With DFT-HSE06, we obtain for GaYSc₆N₈ (space group C2) a calculated minimum direct band gap of 1.349 eV.

With DFT-r2SCAN, we obtain for columbite-type stannic oxide (+2.4% strain along [001], no Poisson relaxation) a calculated minimum direct band gap of 1.763 eV. Measurements on SnO2 (Pbcn) find a band gap of 3.74 eV (film, optical transmission).

Calculations on ZnLaGeI (space group R3̄m) with optB88-vdW yield a calculated minimum direct band gap of 0.785 eV.

Calculations on C₂H₆Zn (space group P2₁/c) (at a pressure of 4 GPa) with DFT (LDA) yield a calculated minimum direct band gap of 4.346 eV.

With DFT-HSE06, we obtain for rhombohedral aluminium carbide (+3.6% shear, axes [11̄00] and [112̄0]) a calculated minimum direct band gap of 2.801 eV, a hole effective mass mh* harmonically averaged over directions of 0.683 m_0, a strain energy Es of 5.263 meV per atom and a shear stress τ of 4.105 GPa.

With DFT-HSE06, we obtain for RbIF (space group I4/mmm) a calculated minimum direct band gap of 2.746 eV and a hole effective mass mh* harmonically averaged over directions of 1.221 m_0.

With MS2, we obtain for CSi₅ (space group R32) (+1% biaxial strain parallel to (0001)) a calculated minimum direct band gap of 1.364 eV.

With GW (G₀W₀@r2SCAN), we obtain for a sheet of Ge2SeTe (+3% uniaxial strain along a shortest lattice vector) a calculated minimum direct band gap of 1.204 eV.

Calculations on C₇H₉NO₂S (space group P1) (+0.75% biaxial strain parallel to (100)) with r2SCAN+D3(BJ) yield a calculated minimum direct band gap of 4.377 eV.

Calculations on C₁₂H₄P₂Se₂ (space group P1̄) (at a pressure of 4 GPa) with HSEsol yield a calculated minimum direct band gap of 0.875 eV.

Calculations on In2O3 (space group Cmc21) (-3% biaxial strain in the (001) plane) with TASK yield a calculated minimum direct band gap of 2.812 eV. Measurements on unstrained In2O3 (cubic bixbyite, Ia-3) find a band gap of 2.7 eV (single crystal, photoemission).

Calculations on La2MoO6 (space group I-42m) (at 6 GPa) with r2SCANh yield a calculated minimum direct band gap of 4.788 eV and a median of the optical transition energies of 9.304 eV. Experiment gives La2MoO6 (I-42m) at ambient pressure a band gap of 3.65 eV (powder, absorption edge from reflection spectrum).